First-principles data

compound  space group  case  theory  mean atomic volume [Å³/atom]  measured
C$_{12}$H$_4$N$_2$O$_2$  P-1, no. 2  -  r²SCAN+D3(BJ)  10.8  -
cubic BaMoO$_3$  -  -  PBEsol+U  12.9  -
Mg4Sn3GeAs8  P1  -1% uniaxial strain along [001]  hybrid DFT (HSE06)  26.7  -
L12 HfPt$_3$  Pm-3m, no. 221  -  rev-vdW-DF2  16.1  HfPt3 (P63/mmc): volume = 15.83 Å³/atom (diffraction)